{"compound": "Na6Mn7O14", "space_group": "R-3", "method": "r2SCAN", "magnetic moment per atom [μ_B/atom]": 1.00}
{"compound": "MnO2", "space_group": "Fd-3m", "method": "PBEsol", "magnetic moment per atom [μ_B/atom]": 1.00}
{"compound": "B4PAsSb2", "space_group": "P3m1", "method": "r2SCAN", "frequency of the lowest Γ-point optical mode (negative values denote imaginary frequencies) [cm^-1]": 83.80}
{"compound": "cubic SrTiO3", "space_group": "Pm-3m", "system": "at 5 GPa", "method": "r2SCAN", "V/N [Å3/atom]": 11.6, "experimental value": "SrTiO3 (Pm-3m) at ambient pressure: volume = 11.91 Å³/atom (diffraction)"}
{"compound": "CoSO4", "space_group": "Cmcm", "system": "no spin", "method": "PBEsol", "remark": "doubtful: it includes the strain energy of another functional's geometry", "total energy with respect to the ferromagnetically initialised solution [meV per Co atom]": 896.3}
{"compound": "thortveitite-type manganese pyrophosphate", "space_group": "C2/m", "system": "under biaxial strain of -1% in the (100) plane", "method": "LDA", "maximum site-projected spin moment [Bohr magnetons]": 4.361, "strain energy [meV/atom]": 1.597, "avg. in-plane stress (+ = tension) [GPa]": -2.112}
{"compound": "Sn2HgSe3", "space_group": "P-3m1", "method": "PET-OMat-S (machine-learned potential)", "remark": "without LO-TO splitting", "maximum zone-center phonon frequency (no LO-TO splitting) [cm^-1]": 162}
{"compound": "Pb3HfTi2O9", "space_group": "Cmmm", "method": "AM05", "electron band mass [mₑ]": 0.71}
{"compound": "Na2Ni3SbO8", "space_group": "R-3m", "method": "PBEsol", "V/N [Å3/atom]": 11.2}
{"compound": "Ba3TiO5", "space_group": "I4/mcm", "system": "external pressure of 16 GPa", "method": "PBE", "ΔV/V0 [%]": -15.12}
{"compound": "cinnabar-type mercury selenide", "method": "GW (G₀W₀@PBE)", "calculated bandgap energy [eV]": 0.97, "experimental value": "HgSe (F-43m): band gap = 0.0 eV (zero-gap material)"}
{"compound": "InAsAl2P4", "space_group": "P3m1", "method": "GFN1-xTB (tight binding)", "Voigt–Reuss–Hill shear modulus [GPa]": 18.84, "Young's modulus E in the Hill approximation [GPa]": 51.71, "elastic modulus C11 [GPa]": 98.65, "elastic modulus C12 [GPa]": 82.92, "elastic modulus C13 [GPa]": 33.27, "elastic modulus C33 [GPa]": 114.2}
{"compound": "ordered MoS1.5Se0.5", "system": "two-dimensional crystal, -0.75% uniaxial strain along the shortest lattice vector", "method": "GFN1-xTB (tight binding)", "directionally averaged hole effective mass (harmonic mean) [mₑ]": 1.345, "strain energy [meV/atom]": 0.433, "uniaxial membrane stress (negative in compression) [N/m]": -0.599}
{"compound": "51R-silicon carbide", "method": "PBEsol", "V/N [Å3/atom]": 10.4, "experimental value": "volume = 10.34 Å³/atom (51-layer polytype, diffraction)"}
{"compound": "silver", "space_group": "Fm-3m", "method": "CHGNet 0.3.0 (machine-learned potential)", "aggregate compressional wave velocity VP [km/s]": 3.110, "polycrystalline transverse sound velocity [km/s]": 1.300, "elastic Debye temperature θD [K]": 167.1, "experimental value": "longitudinal speed of sound = 3700 m/s, or 3.7 km/s (298 K, approximate typical value), transverse speed of sound = 1.61 km/s (isotropic), Debye temperature = 225 K (compiled low-temperature limit)"}
{"compound": "TiC2O6", "space_group": "C2", "method": "SevenNet-l3i5 (machine-learned potential)", "enthalpy of formation [eV per atom]": -1.60}
{"compound": "Sr4AsNbO8", "space_group": "C2/m", "method": "PBE", "average nearest-neighbor distance at the 6-coordinate As site [Å]": 2.140}
{"compound": "NbSiBi", "space_group": "P4/nmm", "method": "PBEsol", "bulk modulus K [GPa]": 126}
{"compound": "KHg2", "space_group": "Imma", "system": "-1.2% uniaxial deformation along [100]", "method": "PET-MAD-S 1.6 (machine-learned potential)", "V/N [Å3/atom]": 31.6, "experimental value": "unstrained KHg2 (Imma): volume = 30.55 Å³/atom (diffraction)"}
{"compound": "LaZnSn", "space_group": "Ima2", "method": "PBEsol", "N(E) within ~0.2 eV of EF [states/eV per atom]": 0.586}
{"compound": "LiS4Br", "system": "two-dimensional crystal", "method": "revPBE", "work function φ [eV]": 5.03}
{"compound": "Sc2AlInN4", "space_group": "Pmm2", "method": "PET-OMat-S+D3(BJ) (machine-learned potential)", "frequency of the lowest Γ-point optical mode (negative values denote imaginary frequencies) [cm^-1]": -113.9}
{"compound": "CoRuAl2", "space_group": "Fm-3m", "method": "PBE", "calculated density [g/cm³]": 7.029, "average nearest-neighbour interatomic distance [Å]": 2.541, "lattice parameter along the a axis [Å]": 5.869, "average nearest-neighbor distance at the 8-coordinate Ru site [Å]": 2.541}
{"compound": "LaPd2Ge2", "space_group": "I4/mmm", "system": "in the CaPd2Ge2 lattice", "method": "PBEsol", "N(E) within ~0.2 eV of EF [states/eV per atom]": 0.556, "Drude plasma energy ħω_p averaged over directions [eV]": 5.086, "basal-plane Drude plasma energy ħω_p [eV]": 4.375, "c-axis Drude plasma frequency [eV]": 6.270, "product of resistivity and electron mean free path, averaged over directions [10⁻¹⁶ Ω m²]": 11.66, "ρ0λ within the basal plane [10⁻¹⁶ Ω m²]": 14.43}
{"compound": "Ag2Cd", "space_group": "P6_3/mmc", "system": "in the Cu2Cd lattice", "method": "PBE", "N(E) within ~0.4 eV of EF [states/eV per atom]": 0.315}
{"compound": "ordered Si0.5Ge0.5", "space_group": "Cm", "method": "r2SCAN", "calculated lowest direct bandgap [eV]": 1.043}
{"compound": "ScInAl2O6", "space_group": "P-3m1", "system": "+1% uniaxial strain along [11-20]", "method": "PBEsol", "mean lateral strain ε_lat [%]": -0.323}
{"compound": "Al4AsSb3", "space_group": "Amm2", "method": "PET-MAD-S 1.6 (machine-learned potential)", "Voigt–Reuss–Hill shear modulus [GPa]": 29.03, "Young's modulus E in the Hill approximation [GPa]": 73.85, "Poisson's ratio (Voigt–Reuss–Hill average)": 0.272, "empirically estimated Vickers hardness [GPa]": 4.383, "aggregate compressional wave velocity VP [km/s]": 4.763, "polycrystalline transverse sound velocity [km/s]": 2.665}
{"compound": "NiAs-type nickel(II) telluride", "method": "PBE", "calculated density [g/cm³]": 8.230, "average nearest-neighbour interatomic distance [Å]": 2.666, "lattice parameter along the a axis [Å]": 4.051, "c [Å]": 5.289, "average nearest-neighbor distance at the 6-coordinate Ni site [Å]": 2.673, "experimental value": "density = 8.47 g/cm³ (imgreite, calculated from X-ray cell), a = 3.955, c = 5.359 Å (diffraction)"}
{"compound": "Na6BiAs", "space_group": "P4/mmm", "method": "r2SCAN", "enthalpy of formation [eV per atom]": -0.49}
{"compound": "Ni4Hg3Sn3", "space_group": "P2/m", "system": "under biaxial strain of +0.75% in the (001) plane", "method": "PBE", "N(E) within ~0.2 eV of EF [states/eV per atom]": 0.505, "strain energy [meV/atom]": 0.709, "avg. in-plane stress (+ = tension) [GPa]": 0.913}
{"compound": "Ge2Sb2Se2Te3", "space_group": "Cm", "method": "MACE-MPA-0 (machine-learned potential)", "V/N [Å3/atom]": 30.9}